DFT results

We ran GGA-PBEsol on ZnAl2O4 spinel (space group Fd-3m) (uniaxial strain ε = -2.25% along [111]) and found that its elastic strain energy is 5.117 meV atom⁻¹ and its uniaxial tensile stress (negative in compression) is -7.652 GPa.
When In3Al3Sb2As4 (space group P3m1) is calculated with rMS-RPBEl (remark: doubtful: the gap is so narrow that the bands may be inverted), the hole effective mass (harmonic mean over directions) is 0.112 m_e.
When NiSnF6 (R-3) is measured, a = 5.15 Å (powder, uncertain last digit). We ran r²SCAN on NiSnF6 (space group R-3) and found that its ρ is 4.701 g/cm^3, its average nearest-neighbor distance is 1.978 Å, its cell length a is 5.076 Å, its c is 13.84 Å and its avg. NN distance at the Sn site (6 neighbors) is 1.976 Å.
We ran SevenNet-l3i5+D3(BJ) (machine-learned potential) on InNbO4 (space group Cmmm) and found that its ΔEf is -2.14 eV atom⁻¹.
When Ti3CoPt2Ge3 (space group R32) is calculated with SCAN+rVV10 (remark: doubtful: it includes the strain energy of another functional's geometry), the ΔEf is -0.87 eV atom⁻¹.
We ran HSEsol on SrCuP (space group P63/mmc) and found that its mean atomic volume is 20.2 A^3/atom.
We ran GGA-PBEsol on CaRhNiGe2 (space group I-4m2) and found that its lowest q = 0 optical phonon frequency ν_opt (minus sign if imaginary) is 124.2 1/cm.
We ran r²SCAN on TiRhPtAu (space group Pmmm) and found that its mean atomic volume is 15.2 A^3/atom.
When InTiGa2 (space group P4/mmm) is calculated with MS-B86bl, the ΔEf is -0.23 eV atom⁻¹.
We ran TASK on Pb3S2Se (space group P-3m1) (remark: doubtful) and found that its electron effective mass is 0.20 m_e.
When ordered ZrPtSe3.5Te0.5 (space group P3m1) (uniaxial strain ε = +0.5% along [1-100]) is calculated with TM, the density of states within about 0.4 eV of the Fermi energy is 0.231 states/eV per atom.
When Zn4OTe3 (space group P-43m) is calculated with r²SCAN, the cell length a is 5.724 Å, the ρ is 5.846 g/cm^3, the average nearest-neighbor distance is 2.289 Å, the shortest O–neighbor distance in the first coordination shell is 2.079 Å and the maximum first-shell O–neighbour separation r_max is 2.079 Å.